{"formula": "T1-pentamolybdenum trisilicide", "xc": "GGA-PBEsol", "G [GPa]": 130, "Young modulus [GPa]": 334, "measured": "shear modulus 126 GPa (single crystal, average of single-crystal elastic constants), Young's modulus 323 GPa"}